Li3Cu5O4 (C2) | PBEsol+U+D3(BJ) | orientationally averaged effective hole mass (harmonic average) 1.085 mₑ
alpha-B (R-3m, no. 166), under uniaxial strain of -0.75% in the [1-100] direction | DFT (r2SCAN) | lowest zone-centre optic mode frequency (negative when imaginary) 487.9 cm-1
trigonal AlF6LiZn (P312, no. 149) | PET-MAD-S 1.6 (machine-learned potential) | mean atomic volume 9.9 Å3/atom
Al4PAs2Sb (Pmm2), +3% biaxial strain in the (001) plane | DFT (LDA) | calculated lowest direct bandgap 0.765 eV
tetragonal As2CoEuMn (I-4m2, no. 119), under uniaxial strain of -1.2% in the [110] direction | DFT-PBEsol (remark: doubtful) | average DOS within approximately ±0.2 eV of the Fermi level 0.885 states/eV per atom | spin polarisation near the Fermi level 34.10 %
monoclinic ordered Ta0.5Nb0.5N (C2, no. 5) | DFT-PBEsol | formation energy -1.57 eV/atom
tetragonal Ba2O6SnTi (P4/mmm, no. 123) | PET-MAD-S 1.6 (machine-learned potential) | mean atomic volume 13.5 Å3/atom
rhombohedral ordered AlAs0.5Sb0.5 (R3m, no. 160) | optB88-vdW (remark: without LO-TO splitting) | maximum zone-center phonon frequency (no LO-TO splitting) 346 cm-1
Ge2SnTiO6 (P4/mmm) | hybrid DFT (HSE06) | calculated Eg 2.75 eV
trigonal GeO6Sr2V (P-3m1, no. 164) | HSE03 | maximum local spin moment 0.786 Bohr magnetons
orthorhombic AlN3Sc2 (Immm, no. 71) | DFT-PBE | distance from Sc to its farthest first-shell neighbor 2.258 Å
B1 CrN | revPBE (remark: not the ground state) | net magnetic moment μ 1.18 μ_B/atom
ZrO2 (P42/nmc) | AM05 | mean atomic volume 11.2 Å3/atom [experiment: volume 11.16 Å³/atom (diffraction)]
monoclinic Si6Sr5V5 (Cm, no. 8) | DFT-PBEsol | V-site bond distance averaged over the first neighbor shell 2.511 Å
Nb4C3Si (P63/mmc) | DFT-PBEsol | formation energy -0.64 eV/atom
PtTe2, 2D form | DFT-PBE | calculated lowest direct bandgap 1.022 eV